Calculated properties

We ran DD-r²SCANH on VNO₂F₆ (Cmmm) (under 1 GPa pressure) and found that its calculated E_gap is 7.62 eV.

We ran PET-OMat-S (machine-learned potential) on CrCo₃ (I4/mmm) and found that its formation energy from the elements is 0.05 eV per atom.

We ran r²SCAN+D3(BJ) on C6Cl2P2S4 (P21/c) (remark: doubtful: the gap is so narrow that the bands may be inverted) and found that its conduction-band effective mass is 1.47 m₀.

When PdIn (P6/mmm) is calculated with RPA@r²SCAN, the formation energy from the elements is -0.54 eV per atom. In the lab, PdIn (Pm-3m) shows a formation enthalpy of -122.8 kJ/mol (powder, 320 K, liquid-tin solution calorimetry).

When Nb₇Ni (R-3m) is calculated with SevenNet-l3i5 (machine-learned potential), the bulk modulus K is 176 GPa.

We ran LAK on WO₃ (tungstia) (P-42₁m) (uniaxially strained by -2.4% along [001]) (remark: doubtful: the cell's symmetry or starting geometry may have kept it from a lower structure) and found that its conduction-band effective mass is 0.47 m₀. When unstrained WO3 (P21/c) is measured, the electron mass is 0.9 m_e (298 K, approximate value).

When VSn₂PtS₈ (P-3m1) (FM spin arrangement) is calculated with r²SCAN+rVV10, the net spin moment is 0.08 μ_B/atom.

When Fe₂PbSi (P4/mmm) is calculated with MACE-MPA-0 (machine-learned potential) (remark: without LO-TO splitting), the highest phonon wavenumber at q = 0 (without LO–TO splitting) is 259 cm-1.

We ran HSE06 hybrid DFT on BaCrF6 (Fm-3m) (spins up-up-down) (remark: doubtful: the run may have ended in a false, metastable or unconverged electronic or spin state) and found that its calculated E_gap is 0.00 eV.

We ran DFT-LDA on MgAg₂F₈ (I422) and found that its average volume per atom is 11.7 Å3/atom.

We ran PET-MAD-S 1.6 (machine-learned potential) on B₅N₄As (Imm2) and found that its bulk modulus K is 291 GPa.

We ran r²SCAN+D3(BJ) on 1T-Nb2CS2 (P-3m1) (at 1 GPa) and found that its density of states within about 0.2 eV of the Fermi energy is 0.283 states/eV per atom.

When MgGa2SnO6 (P-3m1) is calculated with HSE06+D3, the calculated E_gap is 2.13 eV.

When Sn₂TiS₂Se₄ (P-3m1) is calculated with TPSS (remark: doubtful: it includes the strain energy of another functional's geometry), the formation energy from the elements is -0.64 eV per atom.

We ran r²SCAN+rVV10 on ordered In₀.₂₅Ga₀.₇₅P (P3m1) and found that its average volume per atom is 21.4 Å3/atom.

When Hg₃SeTe₂ (C2) is calculated with HSE06 hybrid DFT, the calculated Eg (direct) is 0.948 eV.